Computed values

Compound	Space group	expt.	Theory	Remark	Result
rocksalt potassium fluoride	-	volume = 19.11 Å³/atom (diffraction)	optB86b-vdW	-	volume 19 Å³ per atom
γ′-Ni3Al	Pm-3m	-	PET-OMATPES (a learned potential that was trained on r²SCAN), at its own relaxed structure and not DFT's	-	volume 11 Å³ per atom
zircon-type scandium(III) phosphate	I4_1/amd	-	r²SCAN0	without LO-TO splitting	highest zone-center phonon frequency 1124 cm⁻¹
alpha-dirhodium trioxide	-	-	LAK	-	volume 11 Å³ per atom
calcium gadolinium oxoborate	Cm	-	AM05	-	elastic constant C33 158 GPa; elastic constant C44 29.2 GPa; elastic constant C66 49.3 GPa
fluorite thorium(IV) oxide	-	bulk modulus = 193 GPa (fluorite, single crystal, from stiffness constants)	r²SCAN+rVV10	-	bulk modulus 205 GPa
sigma-Ta2Al	P42/mnm	formation enthalpy = -34.2 kJ/mol (298 K, Knudsen effusion mass spectrometry)	RPBE	-	formation energy -0.2 eV per atom
stannite copper cobalt tin sulphide	-	-	vdW-DF-cx	in its own antiferromagnetic order	net magnetic moment 0.0 μB per atom
ytterbium monoarsenide	Fm-3m	formation enthalpy = -61.8 kcal/mol (NaCl structure)	optB86b-vdW	-	formation energy -1.2 eV per atom
TiBe12	I4/mmm	-	HSE	-	elastic constant C33 331 GPa; elastic constant C44 140 GPa; elastic constant C66 124 GPa
cadmium thioindate	Fd-3m	volume = 22.48 Å³/atom (diffraction)	optB88-vdW	-	volume 24 Å³ per atom
gold monoselenide	C2/m	formation enthalpy = -3.9 kJ/mol (β, 298 K)	optB86b-vdW	-	formation energy 0.0 eV per atom